First-principles data

With DD-PBE0 on r²SCAN+rVV10 geometries, we obtain for the perovskite phase of CaTiO3 (epitaxial (001) film, +1% in-plane biaxial strain, P1 symmetry) (remark: not checked against measurements) a calculated bandgap energy of 4.0 eV.
Calculations on layered hexagonal AlN alloyed with B (8.33% of the cation sublattice), flat layers imposed (wz (0001) in-plane lattice, ε_∥ = +1%, 1 SQS, Al44B4N48) with HSE06 on r²SCAN+rVV10 geometries (remark: this method missed its lab check) yield a calculated bandgap energy (counting any defect levels) of 4.8 eV.
With GGA-PBEsol, we obtain for layered hexagonal GaN alloyed with Sc (25% of the cation sublattice), flat layers imposed (wz (0001) in-plane lattice, ε_∥ = 0%, 1 SQS, Ga36Sc12N48) (remark: the same calculation in HSE06 missed its lab check) a calculated bandgap energy (counting any defect levels) of 2.0 eV.
Calculations on antipolar Pbca HfO2 doped with 12.5 cat.% Si that successively fills adjacent cation planes perpendicular to the b axis of the polar phase (unstrained Hf28Si4O64 supercell) with HSE06 on r²SCAN+rVV10 geometries (remark: not checked against measurements) yield a calculated bandgap energy (counting any defect levels) of 5.3 eV.
With DD-PBE0 on r²SCAN+rVV10 geometries, we obtain for the anatase modification of TiO2 ((101) film, -0.5% epitaxial strain, C2/m structure) (remark: not checked against measurements) a calculated bandgap energy of 3.5 eV.
With DFT-LDA, we obtain for HfO2:Er (12.5 cat%) in the monoclinic P21/c phase with compensating V_O on 3.12% of sites (fully relaxed Hf28Er4O62 supercell, one special quasi-random structure) (remark: not checked against measurements; 4f levels left out) a calculated bandgap energy (counting any defect levels) of 3.6 eV.
Calculations on polar orthorhombic (Pca21) HfO2 with Si on 6.25% of the cation sites ((111) film at -1% biaxial strain, one quasi-random Hf30Si2O64 cell, uniform polarization reversal through the tetragonal structure) with HSE06 on r²SCAN+rVV10 geometries (remark: the tetragonal structure is distorted) yield a calculated bandgap energy (at the transition state) of 6.0 eV.
Calculations on a TiO2/HfO2 superlattice (rutile phase, (101) stacking) (1 cation layers alternating with 1, unstressed Pc phase) with GGA-PBEsol (remark: not checked against measurements) yield a calculated bandgap energy of 2.5 eV.
Calculations on polar orthorhombic (Pca21) HfO2 with Fe on 12.5% of the cation sites and compensating vacancies on 3.12% of the O sites (fully relaxed Hf28Fe4O62 supercell, one special quasi-random structure) with GGA-PBEsol (remark: not checked against measurements) yield a calculated bandgap energy (counting any defect levels) of 0.5 eV.
Calculations on a monolayer of HfS2 stacked on an identically oriented ZrS2 monolayer in the AbC AbC arrangement (sites labeled bottom to top, uppercase for anions and lowercase for cations, strained to the same lattice parameter) with rev-vdW-DF2 (remark: not checked against measurements) yield a calculated bandgap energy of 1.0 eV.
Calculations on polar orthorhombic (space group No. 29) ZrO2 with Ce on 12.5% of cation sites, the dopants arranged to fill adjacent cation planes normal to c in turn (zero stress, Zr28Ce4O64 supercell, homogeneous polarization switching via the tetragonal phase) with HSE06 on r²SCAN+rVV10 geometries yield a calculated bandgap energy (at the transition state) of 3.9 eV.
With HSE06 on r²SCAN+rVV10 geometries, we obtain for anatase TiO2 with 1 Be for Ti and 2 Ta for Ti in 8 formula units (lowest arrangement found, stress-free, space group P1) (remark: not checked against measurements) a calculated bandgap energy of 3.8 eV.
With PBEsol with spin-orbit coupling, we obtain for a single GeSe sheet adopting the SnS crystal structure (+2% strain in the ZZ direction, AC lattice constant fixed, relaxed from a polar geometry) (remark: not checked against measurements) a calculated bandgap energy of 1.0 eV.
Calculations on polar orthorhombic (Pca21) HfO2 with Ba on 3.12% of the cation sites and compensating vacancies on 1.56% of the O sites (film constrained in plane to the (001) net of the polar phase, biaxially strained by -2%, own lowest-energy orientation, alloy modeled by one Hf31BaO63 SQS) with HSE06 on r²SCAN+rVV10 geometries (remark: not checked against measurements) yield a calculated bandgap energy (counting any defect levels) of 5.6 eV.
Calculations on anatase TiO2 with 2 Sc for Ti and 1 W for Ti in 16 formula units (lowest arrangement found, stress-free, space group P-4m2) with DFT-LDA (remark: not checked against measurements; functionals give different space groups) yield a calculated bandgap energy of 2.1 eV.
Experimentally, Sr2TiO4 (I4/mmm) has a band gap of 3.5 eV (powder, UV-Vis against BaSO4). With G0W0@PBEsol on r²SCAN+rVV10 geometries, we obtain for Ruddlesden-Popper Sr2TiO4 (No. 139) (remark: not checked against measurements) a calculated bandgap energy of 4.2 eV.